DFT results

With MACE-MPA-0 (machine-learned potential), we obtain for Y2CoPtB (space group P4/mmm) (+3% biaxial strain in the (110) plane) a volume of 19.2 Å³ per atom.
Calculations on CaO₆V₂ (space group C2/m, no. 12) with DFT (r2SCAN) yield a lowest optical phonon at the zone centre (negative if imaginary) of 113.4 cm⁻¹, a mean electronic relative permittivity of 3.740 and a long-wavelength refractive index (mean over directions) of 1.934.
Calculations on Ti2Ni2GeSi (space group R3m) with DFT (PBEsol) yield a hole mass (harmonic mean over directions) of 0.949 m_e, a shear modulus (Hill average) of 96.08 GPa, a Young's modulus (Hill average) of 241.6 GPa, an elastic constant C11 of 299.1 GPa and an elastic constant C12 of 103.0 GPa.
Calculations on ZrSi (space group Fm-3m) with DFT (PBEsol) yield a formation energy of -0.75 eV per atom. As measured, ZrSi (orthorhombic) has a formation enthalpy of -35.4 kcal/mol.
Calculations on beta-PbO2 (space group P42/mnm) with vdW-DF3-opt1 yield a volume of 14.4 Å³ per atom. In the lab, it shows a volume of 13.88 Å³/atom (diffraction).
Calculations on Cl₄CsKPd (space group Pmmm, no. 47) (-3% biaxial strain parallel to (001)) with DFT (r2SCAN) yield an energy relative to the unstrained cell of 5.627 meV/atom and a mean in-plane stress, positive in tension of -0.953 GPa.
With SevenNet-0 (machine-learned potential), we obtain for O₇Sc₂Si₂ (space group P2₁/c, no. 14) a formation energy of -3.20 eV per atom.
With PET-OMat-S (machine-learned potential), we obtain for HfNb2Ru3 (space group P4/mmm) (remark: doubtful: the cell is unstable against strain in DFT) an elastic constant C44 of 69.43 GPa, a Poisson's ratio (Hill average) of 0.391, a longitudinal speed of sound in a polycrystal of 4.987 km/s, a transverse speed of sound in a polycrystal of 2.111 km/s and an elastic Debye temperature of 279.9 K.
Calculations on Lu₂S₇Si₂ (space group C2/m, no. 12) with DFT (r2SCAN) yield a formation energy of -1.33 eV per atom.
With hybrid DFT (HSE06), we obtain for CoNb₂Ni₃ (space group R3̄m, no. 166) (at 2.5 GPa) a density of states within about 0.2 eV of the Fermi level of 1.021 states/eV per atom.
With optB88-vdW, we obtain for GePtSe₂Te₂ (space group P1̄, no. 2) (remark: doubtful: it includes the strain energy of another functional's geometry) an energy of mixing from PtSeTe and GeSeTe in the P21/m structure of 12.77 meV/atom.
With PET-OMat-S (machine-learned potential), we obtain for Cd₄MgTe₅ (space group I4̄m2, no. 119) (-3% biaxial strain parallel to (001)) (remark: without LO-TO splitting) a highest zone-center phonon frequency of 272 cm⁻¹.
With SCAN, we obtain for A15 GaV₃ a density of states within about 0.2 eV of the Fermi level of 1.690 states/eV per atom.
Calculations on Ga2Al2PSb3 (space group Fmm2) with WC yield a formation energy of -0.20 eV per atom.
Calculations on In₂La₃ (space group I4/mmm, no. 139) with optB88-vdW (remark: doubtful: it includes the strain energy of another functional's geometry) yield a formation energy of -0.38 eV per atom.
Calculations on AuNi₇ (space group Fm3̄m, no. 225) with AM05 yield a density of states within about 0.2 eV of the Fermi level of 1.720 states/eV per atom, a spin polarisation near the Fermi level of -80.71 % and a largest spin moment on one atom of 0.666 μB.
With HSE06+BSE, we obtain for monoclinic HfO₂ a binding energy of the lowest direct exciton of 0.620 eV, an energy of the lowest bright exciton of 5.141 eV and a refractive index at 589 nm with excitons of 2.143. Experiment gives HfO2 (monoclinic, P21/c) a refractive index of 2.01 (film, at 550 nm, spectroscopic ellipsometry).
With DFT (PBEsol), we obtain for La2O2Se (space group I4/mmm) (+1% biaxial strain in the (001) plane) (remark: without LO-TO splitting) a highest zone-center phonon frequency of 438 cm⁻¹.
Calculations on Y2SeSCl2 (space group Pmm2) with r2SCAN+D3(BJ) yield a highest zone-centre vibration of the computed cell of 279.7 cm⁻¹ and an energy of mixing from YSCl and YSeCl in the Pmmn structure of 10.04 meV/atom.
With DFT (r2SCAN), we obtain for wurtz-stannite Ag₂S₄SiZn (+2% biaxial strain parallel to (001), zero out-of-plane strain) an energy relative to the unstrained cell of 7.247 meV/atom and a mean in-plane stress, positive in tension of 2.671 GPa.
Calculations on AuBiW2O8 (space group P-1) with DFT (r2SCAN) yield a mean electron effective mass of 1.28 electron masses.
With r2SCAN+rVV10, we obtain for MoSe₃TeZr (space group P3m1, no. 156) a volume of 24.0 Å³ per atom.
Calculations on Bi₃GaMn₂ (space group P4̄m2, no. 115) with AM05 yield a density of states within about 0.2 eV of the Fermi level of 0.671 states/eV per atom, a spin polarisation near the Fermi level of -42.31 % and a largest spin moment on one atom of 3.603 μB.
Calculations on As₂S₅ (space group Fdd2, no. 43) with PET-MAD-S 1.6 (machine-learned potential) yield a bulk modulus of 6 GPa.